{"formula": "VTaN2", "sg": "Pmm2, No. 25", "xc": "DFT-PBEsol", "average volume per atom [Å3/atom]": 10}
{"formula": "RuSe2", "sg": "Pnnm, No. 58", "experiment": "RuSe2 (Pa-3): volume = 17.41 Å³/atom (diffraction)", "xc": "r²SCAN+rVV10", "average volume per atom [Å3/atom]": 18}
{"formula": "MoGe", "sg": "P213, No. 198", "case": "ε_biax = +2% in the (001) plane", "xc": "DFT-PBE", "average volume per atom [Å3/atom]": 16}
{"formula": "Pt3SnS6Se2", "sg": "P3m1, No. 156", "xc": "PBE+D3(BJ)", "average volume per atom [Å3/atom]": 19}